Simulation summary

Calculations on Al2In4N3P3 in Cm with LDA yield a volume of 18 Å³/atom. Calculations on CaFe2O4-type Co2CaO4 (-1% uniaxial strain along [100]) with r2SCAN yield a lattice constant a of 8.692 Å, a lattice constant b of 2.909 Å, a lattice constant c of 10.30 Å, a density of 5.662 g/cm³, a mean distance to the nearest neighbour of 1.970 Å and a shortest distance from Ca to its first shell of neighbours of 2.320 Å. Experiment gives Co2CaO4 (Pnma) a = 8.789, b = 2.901, c = 10.282 Å (powder X-ray diffraction, on the paper's own axes).